Simulation summary

GdFeO3-type ZrBaS₃
functional: DFT-r2SCAN
unit-cell edge length a: 7.130 Å
cell parameter along the b axis: 10.03 Å
length of lattice vector c: 7.034 Å
experimental value: a = 7.053, b = 9.973 Å (orthorhombic distorted perovskite (GdFeO3 type), powder, Pnma setting, X-ray diffraction, on the paper's own axes)

TiLa₂MgO₆ in R3̄
functional: DFT-PBEsol
unit-cell edge length a: 5.573 Å
length of lattice vector c: 13.36 Å
density: 6.181 g/cm3
mean distance to the closest neighbouring atom: 2.046 Å
minimum nearest-neighbour distance: 1.949 Å

Ge₂Sc₂SeTe₄ in Cm
functional: DFT-r2SCAN
unit-cell edge length a: 13.18 Å
cell parameter along the b axis: 5.843 Å
length of lattice vector c: 9.340 Å

3R-RhCuO₂
functional: DFT-r2SCAN
unit-cell edge length a: 3.089 Å
length of lattice vector c: 17.07 Å
density: 7.008 g/cm3
mean distance to the closest neighbouring atom: 1.887 Å
minimum nearest-neighbour distance: 1.833 Å
experimental value: a = 3.08, c = 17.09 Å

W₂Se₃S, two-dimensional crystal
functional: DFT-PBEsol
unit-cell edge length a: 3.238 Å
cell parameter along the b axis: 5.605 Å
height difference Δz between the highest and lowest atoms: 3.398 Å

TiHfC₂ in R3̄m, zirconium-on-titanium substitution (Zr(Ti)), sublattice concentration 1/7
functional: DFT-PBE
unit-cell edge length a: 3.206 Å
length of lattice vector c: 15.65 Å
avg. dopant–NN distance (6 neighbors): 2.283 Å
relative change in volume per atom: 1.906 %

W3MoS8 in Pmm2, N substituting for S (site 1 of 4), 1 in 16
functional: PBE+D3(BJ)
unit-cell edge length a: 3.143 Å
cell parameter along the b axis: 12.05 Å
length of lattice vector c: 5.445 Å
avg. dopant–NN distance (3 neighbors): 2.003 Å
relative change in volume per atom: -1.304 %

Ta3Mo3N4 in P4mm, O substituting for N (site 4 of 4), 12.5% O
functional: DFT-r2SCAN
unit-cell edge length a: 3.034 Å
length of lattice vector c: 12.60 Å
avg. dopant–NN distance (6 neighbors): 2.221 Å
relative change in volume per atom: 0.131 %

Ge₅Si₃C₄ in Pm
functional: DFT-PBE
unit-cell edge length a: 6.093 Å
cell parameter along the b axis: 3.472 Å
length of lattice vector c: 8.549 Å

CrCsS₂ in R3̄m, phosphorus-on-sulfur substitution (P(S)), sublattice concentration 1/14
functional: DFT-r2SCAN
unit-cell edge length a: 3.734 Å
length of lattice vector c: 23.07 Å
avg. dopant–NN distance (3 neighbors): 2.402 Å
relative change in volume per atom: 0.383 %

MoTiN₂ in P6̄m2, niobium-on-titanium substitution (Nb(Ti)), 25% Nb doping
functional: DFT-r2SCAN
unit-cell edge length a: 2.873 Å
length of lattice vector c: 5.601 Å
avg. dopant–NN distance (6 neighbors): 2.201 Å
relative change in volume per atom: 1.384 %

Al₂PAs in R3m, magnesium-on-aluminum substitution (Mg(Al)) (next to 3 As and 1 P), biaxially strained by +0.5% in the (0001) plane ({111} in cubic notation), substituted fraction 1/14
functional: DFT-PBEsol
unit-cell edge length a: 3.961 Å
length of lattice vector c: 19.50 Å
avg. dopant–NN distance (4 neighbors): 2.540 Å
relative change in volume per atom: 1.074 %

Al₂GaIn₃N₆ in P3m1
functional: DFT-PBEsol
unit-cell edge length a: 3.327 Å
length of lattice vector c: 16.32 Å

MoTaS₄ in P6̄m2, niobium-on-tantalum substitution (Nb(Ta)), sublattice concentration 1/4
functional: PBE+D3(BJ)
unit-cell edge length a: 3.226 Å
length of lattice vector c: 11.99 Å
avg. dopant–NN distance (6 neighbors): 2.453 Å
relative change in volume per atom: -0.158 %

AlScY₂N₄ in R3̄m
functional: DFT-PBE
unit-cell edge length a: 3.283 Å
length of lattice vector c: 31.77 Å
density: 5.138 g/cm3
mean distance to the closest neighbouring atom: 2.279 Å
minimum nearest-neighbour distance: 2.200 Å

Be in P6₃/mmc
functional: DFT-PBEsol
unit-cell edge length a: 2.259 Å
length of lattice vector c: 3.556 Å
density: 1.904 g/cm3
mean distance to the closest neighbouring atom: 2.205 Å
mean separation ⟨d⟩ between beryllium and its 12 closest neighbors: 2.232 Å
experimental value: a = 2.285, c = 3.583 Å (hcp), density = 1.85 g/cm³ (HCP, 298 K)

W₄S₃Se₅ in P3m1, bromine-on-sulfur substitution (Br(S)) (site 2 of 3), sublattice concentration 1/9
functional: PBE+D3(BJ)
unit-cell edge length a: 3.235 Å
length of lattice vector c: 25.18 Å
avg. dopant–NN distance (3 neighbors): 2.634 Å
relative change in volume per atom: 0.661 %

Sc₄Se₃Te₃, two-dimensional crystal
functional: DFT-PBE
unit-cell edge length a: 4.016 Å
cell parameter along the b axis: 6.970 Å
height difference Δz between the highest and lowest atoms: 6.795 Å

Cu₂SrSb₂ in P4/nmm
functional: DFT-PBE
unit-cell edge length a: 4.594 Å
length of lattice vector c: 10.89 Å
density: 6.622 g/cm3
mean distance to the closest neighbouring atom: 2.804 Å
minimum nearest-neighbour distance: 2.583 Å
experimental value: a = 4.516, c = 10.901 Å (CaBe2Ge2-type tetragonal, 300 K, powder XRD)

InTlCu₂Se₄ in I4̄, platinum-on-copper substitution (Pt(Cu)) (site 2 of 2), sublattice concentration 1/8
functional: DFT-PBE
unit-cell edge length a: 5.919 Å
length of lattice vector c: 12.06 Å
avg. dopant–NN distance (4 neighbors): 2.473 Å
relative change in volume per atom: 1.093 %

α-ThSi₂, lanthanum-on-thorium substitution (La(Th)), 25% La doping
functional: DFT-r2SCAN
unit-cell edge length a: 4.188 Å
length of lattice vector c: 14.23 Å
avg. dopant–NN distance (12 neighbors): 3.192 Å
relative change in volume per atom: 1.270 %

NiPdCo in P3m1
functional: DFT-PBEsol
unit-cell edge length a: 2.590 Å
length of lattice vector c: 6.197 Å

MoGeSi in I4mm, tungsten-on-molybdenum substitution (W(Mo)), sublattice concentration 1/9
functional: DFT-PBEsol
unit-cell edge length a: 3.247 Å
length of lattice vector c: 8.009 Å
avg. dopant–NN distance (10 neighbors): 2.655 Å
relative change in volume per atom: 0.077 %

CoFe₂ in Fmmm
functional: DFT-PBEsol
unit-cell edge length a: 2.785 Å
cell parameter along the b axis: 3.975 Å
length of lattice vector c: 11.88 Å
density: 8.618 g/cm3
mean distance to the closest neighbouring atom: 2.413 Å
minimum nearest-neighbour distance: 2.413 Å

AlNiAg in I4mm, zinc-on-nickel substitution (Zn(Ni)), sublattice concentration 1/9
functional: DFT-PBE
unit-cell edge length a: 3.032 Å
length of lattice vector c: 9.378 Å
avg. dopant–NN distance (4 neighbors): 2.636 Å
relative change in volume per atom: 1.346 %

ScMnO3 in P63cm, Y substituting for Sc (site 1 of 2), 1 in 6
functional: DFT-PBEsol
unit-cell edge length a: 5.839 Å
length of lattice vector c: 11.23 Å
avg. dopant–NN distance (7 neighbors): 2.273 Å
relative change in volume per atom: 2.081 %

MoHfN₂ in P6̄m2
functional: DFT-PBEsol
unit-cell edge length a: 2.928 Å
length of lattice vector c: 5.771 Å
density: 11.72 g/cm3
mean distance to the closest neighbouring atom: 2.188 Å
minimum nearest-neighbour distance: 2.152 Å

CoMoSi in F4̄3m
functional: DFT-PBEsol
unit-cell edge length a: 5.487 Å

In₃AlP₄ in P4̄3m
functional: DFT-PBEsol
unit-cell edge length a: 5.766 Å

NbWS4 in Pmma
functional: PBE+D3(BJ)
unit-cell edge length a: 11.96 Å
cell parameter along the b axis: 3.230 Å
length of lattice vector c: 5.608 Å

CuNiCoIr in Pmm2
functional: DFT-PBE
unit-cell edge length a: 2.622 Å
cell parameter along the b axis: 3.603 Å
length of lattice vector c: 5.148 Å
density: 12.75 g/cm3
mean distance to the closest neighbouring atom: 2.546 Å
minimum nearest-neighbour distance: 2.544 Å

YLaO₃ in P3m1, ε_biaxial = +2%, strain plane (0001)
functional: DFT-PBEsol
unit-cell edge length a: 3.855 Å
length of lattice vector c: 5.770 Å